Calculated properties

With LDA, we obtain for F at an interstitial site (Fᵢ) in Zr₃O (R32, no. 155) a binding energy of one added F atom of 4.03 eV, a volume that one added F atom takes up of 3.6 Å³ and a change of the cell's net moment with one F atom added of 0.00 μB.

Calculations on the (312) surface of Fe₅Ni₇ (C2/m, no. 12) with r2SCAN yield a surface energy of 2.18 J/m².

Calculations on MgBr₂ (R-3m, no. 166) with r2SCAN+rVV10 yield a shear modulus of 12 GPa and a Young's modulus of 31 GPa.

Calculations on Bi₄Te₃S₃ (R3m, no. 160) with r2SCAN+rVV10 yield a formation energy of -0.35 eV per atom.

Calculations on chalcopyrite CdGeAs₂ with r2SCAN yield a formation energy of -0.15 eV per atom. As measured, CdGeAs2 (I-42d) has a formation enthalpy of -64.8 kJ/mol.

With r2SCAN, we obtain for In₃TeS₃ (I-43m, no. 217) a magnetic moment of 0.00 μB per atom.

With r2SCAN, we obtain for Hf2Se3 (Cc) a shear modulus of 47 GPa and a Young's modulus of 116 GPa.

With r2SCAN, we obtain for the (101) surface of NdPd2Si (Pnma) a surface energy of 1.25 J/m².

Calculations on CuC₂N₃H₂ (P-1, no. 2) with HSE06 yield a calculated least direct gap of 3.76 eV.

With r2SCAN, we obtain for Al2AsP (P-4m2) a Debye mean of the sound speeds of 4.38 km/s, a highest sound speed in any direction of 7.37 km/s, a lowest sound speed in any direction of 3.28 km/s, an acoustic impedance of a polycrystal of 21.2 MRayl and a least lattice thermal conductivity at 300 K by Cahill's model of 0.92 W/(m K).

Calculations on Mg₃ZnSe₄ (P-43m, no. 215) with r2SCAN+rVV10 for the defects, against the other code's G0W0 band edges yield a n-type doping limit below G0W0's conduction-band bottom of -0.20 eV.

With r2SCAN, we obtain for ZrAuCd (P63/mmc) a volume of 19.9 Å³ per atom.

With r2SCAN, we obtain for Bi₃SiO₇ (P6₃, no. 173) (remark: the magnetic order is undecided) a largest atomic moment of 0.15 μB, a magnetisation of 0.08 T and a size of the spin polarisation at Fermi level of 71 %.

With r2SCAN, we obtain for AgHg₂GaS₄ (I-42m, no. 121) a volume of 23.7 Å³ per atom.

With r2SCAN, we obtain for PdZr7Ge8O32 (C2) a volume of 10.5 Å³ per atom.

Calculations on ScHf3S6 (C2/m) with r2SCAN+rVV10 yield a magnetic moment of 0.00 μB per atom.

With r2SCAN, we obtain for Cu2Si (P-62m) a density of 7.13 g/cm³, an energy above competing phases of 96 meV/atom, a cohesive energy of 4.12 eV/atom and a states at Fermi level of 0.22 per eV per atom.

With r2SCAN+rVV10, we obtain for Li₃Zn₂SbO₆ (C2/m, no. 12) a density of 5.38 g/cm³, an energy above competing phases of 6 meV/atom and a cohesive energy of 4.27 eV/atom.

Calculations on the (103) surface of ThFe₂Ge₂ (I4/mmm, no. 139) (spin-unpolarized) with r2SCAN yield a surface energy of 1.52 J/m².

With HSE06, we obtain for SrCa₂As₂ (P-3m1, no. 164) a calculated least direct gap of 2.39 eV and a calculated band gap with spin-orbit coupling of 2.16 eV.

Calculations on Ba₃Ca₂Si₂N₆ (C2/c, no. 15) with a search for surface states (r2SCAN) yield a calculated reach of empty surface states into the gap of 1.02 eV, a calculated reach of filled surface states into the gap of 0.00 eV and a calculated part of the gap that surface states fill of 1.02 eV.

Calculations on the (130) surface of BaYCuTe₃ (Cmcm, no. 63) with band alignment (HSE06, as a correction to r2SCAN+rVV10) (remark: about 1.0 eV more on a face of like energy) yield a limiting barrier from silicon by HSE06 of -1.16 eV and a barrier for holes from silicon by HSE06 at the most stable face of -1.16 eV.

With r2SCAN+rVV10, we obtain for Mg₂CdS₃ (Cmc2₁, no. 36) a formation energy of -1.36 eV per atom.

With r2SCAN+rVV10, we obtain for Hg₈Cd₇RuTe₈Se₈ (P1, no. 1) a magnetic moment of 0.00 μB per atom.

With optB86b-vdW, we obtain for Ba₂PtAl (R3m, no. 160) a calculated band gap of 0.00 eV.

With r2SCAN, we obtain for the (100) surface of ZrSe₂ (Fd-3m, no. 227) (remark: on (100), nearest to Se and Zr) a barrier to splitting adsorbed H2 in r2SCAN of 1.10 eV, a barrier to splitting gaseous H2 in r2SCAN of 0.922 eV, an energy of H2's fragments side by side in r2SCAN of 0.87 eV and a transition-state energy for splitting H2 in r2SCAN of 0.92 eV.

Calculations on Ag₆InSb (Pmm2, no. 25) with r2SCAN yield a density of 9.71 g/cm³, an energy above competing phases of 59 meV/atom, a cohesive energy of 2.77 eV/atom and a states at Fermi level of 0.27 per eV per atom.

Calculations on the (0001) surface of Co₂Al (P-3m1, no. 164) with r2SCAN yield a work function of 4.17 eV.

Calculations on CeCu2In (Fm-3m) (compare: mixture) with PBEsol yield a volume in PBEsol of 18.26 Å³ per atom, a formation energy in PBEsol of -0.222 eV per atom and a largest moment on an atom in PBEsol of 0.27 μB. In the lab, it shows a volume of 19.57 Å³/atom (diffraction).

With r2SCAN, we obtain for alpha-Zr2O(PO4)2 (C2/m) a volume of 13.3 Å³ per atom. Experimentally, Zr2O(PO4)2 (Cmce) has a volume of 13.06 Å³/atom (diffraction).

Calculations on the (100) surface of NbXe8I7F56 (I4) with r2SCAN+rVV10 yield a surface energy of 0.20 J/m².

With r2SCANh, we obtain for Ba₈Ca₈La₈Bi₇NbO₄₈ (C2/m, no. 12) a calculated band gap of 3.65 eV.